When ordered Hf₀.₅Ti₀.₅N (space group P4/nmm, #129) is calculated with PET-OMAD-S (machine-learned potential), the polycrystalline shear modulus in the Voigt-Reuss-Hill approximation is 148.8 GPa, the Young's modulus (Voigt–Reuss–Hill average) is 371.9 GPa, the single-crystal elastic constant C11 is 468.0 GPa, the single-crystal elastic constant C12 is 213.9 GPa, the single-crystal elastic constant C13 is 92.18 GPa and the single-crystal elastic constant C33 is 500.5 GPa.
We ran MACE-MPA-0 (machine-learned potential) on an atomically thin sheet of ordered MoS₁.₅Se₀.₅ (space group Pmn2₁, #31) (1 layer) (remark: doubtful: it includes the strain energy of another functional's geometry) and found that its ΔH_f is -0.81 eV/atom.
When Ta₃Nb₃C₅N (space group C2, #5) is calculated with GGA-PBE (remark: doubtful: the cell and its end members may not have kept one structure), the alloy formation enthalpy from the C2 parent compounds TaNbN₂ and TaNbC₂ is -20.69 meV/atom.
When the YPbPS(110) surface (space group P4/mmm, #123) (5.8 Å film) is calculated with rev-vdW-DF2, the E_vac − E_VBM is 3.43 eV.
When the In₂AlAs₃(11-20) surface (space group P3m1, #156) (8.4 Å film) is calculated with GGA-PBEsol, the E_vac − E_VBM is 5.09 eV.
We ran PET-MAD-S 1.6 (machine-learned potential) on a neutral Vac_Al center (next to 8 Al and 4 Ta) in TiTaAl₆ (space group P4/mmm, #123) (32-atom cell, from the pure elements) and found that its formation enthalpy is 2.19 eV.
We ran WC on monoclinic GaAlO₃ (space group C2/m, #12) and found that its theoretical minimum direct energy gap is 3.505 eV. In the lab, GaAlO3 (alloy, R-3c) shows a band gap of 6.45 eV (film, XPS energy-loss onset).
When InAlO₃ (space group P6₃/mmc, #194) is calculated with GGA-PBEsol, the unit-cell edge length a is 3.252 Å, the cell length c is 11.88 Å, the density is 5.792 g/cm3, the mean nearest-neighbor separation is 1.939 Å and the separation of the closest pair of atoms is 1.877 Å.